[rigid-ion Morse (force field)] ZnO in Cm: average volume per atom = 11.6 Å^3/atom [experiment: ZnO (P63mc): volume 11.80 Å³/atom (diffraction)]
[DFT-r2SCAN] Ni2Ag2Cu2Al9 in P3m1, trigonal, Mg atom occupying a Cu lattice site (site 2 of 2), 1 in every 6 substituted: a = 4.192 Å, lattice parameter c = 15.22 Å, average nearest-neighbor distance at the 11-coordinate dopant site = 2.725 Å, relative change in volume per atom = 1.720 %
[DFT (LDA)] Zr2AgAl2 in P4/mbm, tetragonal, neutral Ag on the Zr site, 40-atom supercell, elemental reference states (remark: doubtful: it includes the strain energy of another functional's geometry): E_f = 1.66 eV
[TASK] Sr2Au3Sn4Ge in P-4m2, tetragonal, neutral Au self-interstitial, 30-atom supercell: electronic DOS in a window of about ±0.4 eV centered on the Fermi energy = 0.286 states/eV per atom
[DFT-PBEsol] SrAu2Ga in P63/mmc, hexagonal: elastic modulus C33 = 62.65 GPa, elastic modulus C44 = 24.48 GPa, VRH Poisson's ratio = 0.310, longitudinal wave velocity of the polycrystalline aggregate = 3.072 km/s, polycrystalline shear wave velocity = 1.611 km/s, Debye temperature (elastic) = 189.1 K
[DFT-PBEsol] MoPt6Ni5 in Immm, orthorhombic: longitudinal wave velocity of the polycrystalline aggregate = 4.982 km/s, polycrystalline shear wave velocity = 2.591 km/s, Debye temperature (elastic) = 365.7 K
[rVV10] GeBi2S2Te2 in R3m, sheet, 2 layers: cleavage energy Ecl = 0.60 J/m2
[DFT-PBEsol] VMo2S4 in P-1, triclinic, W atom occupying a Mo lattice site, 1 in every 8 substituted: a = 3.154 Å, b lattice parameter = 5.948 Å, lattice parameter c = 6.504 Å, average nearest-neighbor distance at the 6-coordinate dopant site = 2.454 Å, relative change in volume per atom = 0.456 %